Computed values

HgCdSTe [R3m] / LDA / average volume per atom 28.7 Å³/atom
Pb4H6Cl10Si4 [P-1, No. 2] / HSE06+D3 / average volume per atom 27.9 Å³/atom
lutetium copper tin selenide Lu3CuSnSe7 [P63, No. 173] / GGA-PBEsol / average volume per atom 22.6 Å³/atom
diniobium carbide (Nb2C) [P-3m1, No. 164] / AM05 / average volume per atom 13.9 Å³/atom
sodium cadmium iodide NaCdI3 [R-3, No. 148], +2% biaxial strain parallel to (0001) / PET-OMat-S (machine-learned potential) / average volume per atom 39.0 Å³/atom
potassium aluminum selenide KAlSe2 [I4/mcm, No. 140], +2.4% biaxial strain parallel to (001) / r²SCAN / average volume per atom 27.3 Å³/atom
Mg2Zr2Mn intermetallic [I4/mmm, No. 139], ε_[110] = -1%, uniaxial / GGA-PBEsol / average volume per atom 19.9 Å³/atom
lead magnesium selenide Pb2MgSe3 [Immm, No. 71] / MACE-MPA-0 (machine-learned potential) / average volume per atom 27.2 Å³/atom
SrCu3Al2 [P6/mmm] / MS-PBEl / average volume per atom 17.4 Å³/atom
scandium fluoride (ScF3) [P63/mmc, No. 194] / HSE / average volume per atom 10.0 Å³/atom; vs lab value: ScF3 (Pm-3m): volume = 16.15 Å³/atom (300 K, diffraction)
PtCoCu2Al6 intermetallic [P3m1, No. 156] / r²SCAN / average volume per atom 14.6 Å³/atom
zirconium dichloride (ZrCl2) [Fmm2, No. 42] / PET-OMAD-S+D3(BJ) (machine-learned potential) / average volume per atom 20.3 Å³/atom; vs lab value: ZrCl2 (R3m): volume = 21.33 Å³/atom (diffraction)